Ge1 O6 Y2 Zn1 in R3 was studied in HISS+SOC, where its calculated smallest direct gap equals 6.502 eV, its shear modulus (Hill average) equals 69.11 GPa, its Young's modulus (Hill average) equals 177.6 GPa, its elastic constant C11 equals 318.7 GPa, its elastic constant C12 equals 161.9 GPa and its elastic constant C13 equals 72.58 GPa.
O2 Rb1 Rh1 in R-3m was studied in B1WC, where its calculated smallest direct gap equals 3.348 eV.
LiZnP in P63mc was studied in DD-r²SCANH, where its calculated smallest direct gap equals 2.104 eV.
Within DFT-HSE06, Cd2ZnTe3 in Cmc21 is found to have a calculated smallest direct gap of 1.694 eV.
Within r²SCAN0, Ge1 Pb1 S2 Sn4 Te4 in Cm (remark: doubtful) is found to have a calculated smallest direct gap of 0.927 eV.
F2 Te1 Th1 in Pmmn (-0.8% uniaxial strain along [001]) was studied in r²SCAN+rVV10, where its calculated smallest direct gap equals 1.647 eV.
Bi2 Na1 O6 Sc1 in R3 (-1.5% biaxial strain in the (0001) plane) was studied in SCAN0, where its calculated smallest direct gap equals 2.824 eV.
Cs3 O8 Ta1 in I-42m was studied in DFT (LDA), where its calculated smallest direct gap equals 3.601 eV.
Within evGW0@r²SCAN, LiAlSe2 in I-42d is found to have a calculated smallest direct gap of 4.759 eV. Measurements on LiAlSe2 (Pna21) find a band gap of 3.6 eV (powder, optical band gap).
S2 Sc2 Se1 in R-3m was studied in HSE06+D3, where its calculated smallest direct gap equals 3.345 eV.
ZnBi2SnO6 in R3 was studied in evGW@r²SCAN, where its calculated smallest direct gap equals 4.850 eV.
Within DD-PBE0, Br6 Na1 Rb2 Tl1 in R-3 (on the lattice of NaRb2TlCl6) is found to have a calculated smallest direct gap of 3.451 eV.
KCd2AlSe4 in I-4 (at 2 GPa) was studied in DFT-r2SCAN, where its calculated smallest direct gap equals 1.674 eV.
Within HSE06+D3(BJ), Ga6 In2 S1 Se7 in P3m1 (+1% biaxial strain in the (0001) plane, other dimensions held) is found to have a calculated smallest direct gap of 1.364 eV, an energy relative to the unstrained cell of 1.882 meV/atom and a mean in-plane stress, positive in tension of 1.207 GPa.
Cs2 Mo1 O2 S2 in C2/c (-2.4% biaxial strain in the (001) plane) was studied in B1WC, where its calculated smallest direct gap equals 3.419 eV.
Ga1 Li1 Pt1 Zr1 in F-43m was studied in DFT-HSE06, where its calculated smallest direct gap equals 2.362 eV.